KSi2P3 (C2/c), with r2SCAN cell and atomic positions
functional: r2SCANh
computed band gap: 1.73 eV

C15 CaAl2
functional: PBE0
volume: 21.4 Å³ per atom
lab value: volume 21.49 Å³/atom (diffraction)

spinel Yb2CdS4
functional: vdW-DF3-opt2
volume: 24.4 Å³ per atom
lab value: volume 24.24 Å³/atom (diffraction)

D022 TaPd3
functional: BEEF-vdW, with its ensemble's spread
energy of formation: -0.43 eV per atom
lab value: formation enthalpy -144.4 kJ/mol (direct synthesis calorimetry at 1473 K)

nickel orthoborate (Ni3(BO3)2) (Pnnm), using the r2SCAN+U-optimized structure
functional: GGA-PBEsol
remark: on the structure from r²SCAN+U
electronic permittivity: 7.31

sursassite (Mn2Al3Si3O11(OH)3)
functional: PBEsol, Reuss's bound at 300 K, on the crystal relaxed again in that
bulk modulus: 131 GPa

akimotoite (magnesium metasilicate) (R-3)
functional: revTPSS
computed band gap: 6.14 eV
lab value: MgSiO3 (enstatite, Pbca): band gap 8.8 eV (300 K, normal-incidence specular reflectance)

iron pyroborate (Fe2B2O5) (P-1)
functional: AM05
lattice constant a: 3.068 Å
lattice constant b: 6.501 Å
lattice constant c: 8.842 Å
cell angle α: 102.84 degrees
cell angle β: 88.64 degrees
cell angle γ: 94.08 degrees
lab value: a = 3.231, b = 6.157, c = 9.355 Å (single crystal, single-crystal diffraction, on the paper's own axes)

α-CsCl (Pm-3m)
functional: vdW-DF3-opt2
longitudinal speed of sound: 2.99 km/s
transverse speed of sound: 1.73 km/s
Debye temperature: 177 K
lab value: longitudinal speed of sound 2.82 km/s (CsCl type, 286 K, Hill average from single-crystal constants, ultrasonic pulse), transverse speed of sound 1.585 km/s (CsCl structure, polycrystal, derived from elastic constants and density, VRH average), Debye temperature 159 K (CsCl structure, 298 K, from elastic constants, from room-temperature elastic constants)

Cs2Hg3S4 (Ibam)
functional: GGA-PBEsol
energy of formation: -0.62 eV per atom

NaBaP3O9 (P212121)
functional: r²SCAN
energy of formation: -2.58 eV per atom

tetragonal strontium molybdate
functional: MS2
volume: 14.6 Å³ per atom
lab value: volume 14.59 Å³/atom (diffraction)

perovskite barium zirconium sulfide
functional: revPBE
static permittivity: 120.0
lab value: static permittivity 80 (distorted perovskite (GdFeO3 type), single crystal, impedance spectroscopy)

alpha-manganese sesquioxide (Pbca)
functional: PET-OMATPES (a learned potential that was trained on r2SCAN), at its own relaxed structure and not DFT's
remark: in space group Pa-3
volume: 10.4 Å³ per atom
lab value: volume 10.44 Å³/atom (diffraction)

willemite (zinc silicate)
functional: HSEsol
computed band gap: 4.81 eV
lab value: band gap 5.4 eV (willemite)

manganese bromide (MnBr2) (P-3m1)
functional: rev-vdW-DF2
energy of formation: -0.78 eV per atom
lab value: formation enthalpy -385.8 kJ/mol (C6, 298.15 K)

GdC2 (I4/mmm)
functional: revPBE+D3
volume: 14.1 Å³ per atom

ScMn2 Laves phase
functional: r²SCAN
volume: 17.3 Å³ per atom

Tl4Nb2S11 (P-1)
functional: HSE06, corrected for spin-orbit coupling
computed least direct gap: 2.08 eV

C15 HfZn2 (Fd-3m)
functional: BLYP
net moment: 0.19 μB per atom

boron carbide (B4C) (Cm)
functional: AM05
longitudinal speed of sound: 14.1 km/s
transverse speed of sound: 8.77 km/s
Debye temperature: 1485 K
lab value: B4C (R-3m): longitudinal speed of sound 14080 m/s, or 14.08 km/s (ceramic, hot-pressed armor-grade), transverse speed of sound 8.9 km/s (polycrystal, ultrasonic), Debye temperature 1480 K (polycrystal, from elastic constants, ultrasonic pulse-echo overlap)

L12 Mn3Ir (Pm-3m)
functional: r²SCAN
lattice constant a: 3.823 Å
lab value: a = 3.78 Å (L12 (AuCu3 type))

karrooite (magnesium dititanate)
functional: B3LYP
computed band gap: 4.75 eV
lab value: band gap 3.4 eV (pseudobrookite)

1T-vanadium diselenide
functional: RPBE
energy of formation: -0.65 eV per atom

orthorhombic lanthanum gallate (Pnma)
functional: RPBE
static permittivity: 32.2
lab value: static permittivity 25 (single crystal)

Heusler Co2TiSn (Fm-3m)
functional: rVV10
net moment: 0.50 μB per atom
lab value: saturation moment per atom 0.4875 μB (L2_1 full Heusler)

perite PbBiO2Cl
functional: revTPSS
energy of formation: -1.30 eV per atom

Ce3Ga3Ge2O10S3 (P-62c)
functional: B3LYP
net moment: 0.14 μB per atom

TiNiSb (F-43m)
functional: vdW-DF3-opt2
spin moment of Ti: 0.00 μB

bcc tungsten
functional: optB86b-vdW
bulk modulus: 319 GPa
lab value: bulk modulus 299 GPa (single crystal, from elastic constants)

L12 scandium trialuminide
functional: vdW-DF-cx
energy of formation: -0.48 eV per atom
lab value: formation enthalpy -0.451 eV/atom (L12 ordered cubic, 300 K)

diamond (carbon)
functional: optB88-vdW
isotropic shear modulus: 516 GPa
isotropic Young's modulus: 1107 GPa
isotropic Poisson's ratio: 0.0717
elastic constant C11: 1050 GPa
elastic constant C12: 121 GPa
elastic constant C13: 121 GPa
lab value: shear modulus 534 GPa, Young's modulus 1200 GPa (diamond, approximate value), Poisson's ratio 0.07 (diamond, CVD), C11 1076 GPa (diamond, single crystal, 293 K, ultrasonic), C12 125.2 GPa (cubic, 298 K)